## alpha-V2O5 (space group Pmmn), at 2 GPa
r²SCAN+D3(BJ)-ATM results
remark: without LO-TO splitting
highest zone-center phonon: 1035 cm⁻¹
lab value: V2O5 (Pmmn) at ambient pressure: highest zone-centre phonon = 992 cm⁻¹ (Raman spectroscopy)

## BaAl₂ZrO₆ (space group R32, #155)
MACE-MPA-0 (machine-learned potential) results
remark: without LO-TO splitting
highest zone-center phonon: 730 cm⁻¹

## triiron silicide (Fe₃Si) (space group Pm-3m, #221)
PBE results
remark: without LO-TO splitting
highest zone-center phonon: 337 cm⁻¹

## Mo₃Ti (space group Pm-3n, #223)
PET-OMat-S (machine-learned potential) results
remark: without LO-TO splitting
highest zone-center phonon: 265 cm⁻¹

## Ga₂AlN₃ (space group P3m1, #156), biaxial ε_∥ = +1%, (0001) plane
PBEsol results
remark: without LO-TO splitting
highest zone-center phonon: 738 cm⁻¹

## B2 MgLa (space group Pm-3m), -2% biaxial strain in the (001) plane
PET-OMAD-S (machine-learned potential) results
remark: without LO-TO splitting
highest zone-center phonon: 192 cm⁻¹

## silicon(IV) oxide (SiO₂) (space group P6₃22, #182), under 4 GPa pressure
PBEsol+D3(BJ) results
remark: without LO-TO splitting
highest zone-center phonon: 1307 cm⁻¹
lab value: SiO2 (rutile (stishovite), P42/mnm) at ambient pressure: highest zone-centre phonon = 967 cm⁻¹ (Raman scattering)

## SiGe (space group P-6m2), -1% biaxial strain in the (10-10) plane
r2SCAN results
remark: without LO-TO splitting
highest zone-center phonon: 483 cm⁻¹
lab value: Si0.5Ge0.5 (diamond-type random alloy, Fd-3m): highest zone-centre phonon = 490 cm⁻¹ (film, 300 K, Raman scattering)

## HfVMo₂ (space group P2/m, #10)
PBEsol results
remark: without LO-TO splitting
highest zone-center phonon: 265 cm⁻¹

## zirconium(IV) silicate (ZrSiO₄) (space group F-43m, #216), under 5 GPa pressure
r2SCAN results
remark: without LO-TO splitting
highest zone-center phonon: 1132 cm⁻¹
lab value: ZrSiO4 (zircon, tetragonal, I41/amd) at ambient pressure: highest zone-centre phonon = 1008 cm⁻¹ (Raman spectroscopy)

## B2 MgAg (space group Pm-3m)
PBEsol results
remark: without LO-TO splitting
highest zone-center phonon: 209 cm⁻¹

## SbBO₃ (space group P2₁/m, #11)
PBE results
remark: without LO-TO splitting
highest zone-center phonon: 1198 cm⁻¹

## Ga₄AlSbAs₄ (space group I-4m2, #119)
GFN1-xTB (tight binding) results
remark: without LO-TO splitting
highest zone-center phonon: 326 cm⁻¹

## zinc-blende gallium mononitride (space group F-43m, #216), under 4.5 GPa pressure
Stillinger-Weber (force field) results
remark: without LO-TO splitting
highest zone-center phonon: 883 cm⁻¹
lab value: GaN (F-43m) at ambient pressure: highest zone-centre phonon = 552 cm⁻¹

## ordered Sn₀.₅Ge₀.₅O₂ (space group Cmmm, #65), +2% (001) biaxial strain, out-of-plane dimension fixed
PBEsol results
remark: without LO-TO splitting
highest zone-center phonon: 724 cm⁻¹

## ordered Sc₀.₅In₀.₅N (space group R-3m, #166), biaxial ε_∥ = -1%, (0001) plane
PBEsol results
remark: without LO-TO splitting
highest zone-center phonon: 593 cm⁻¹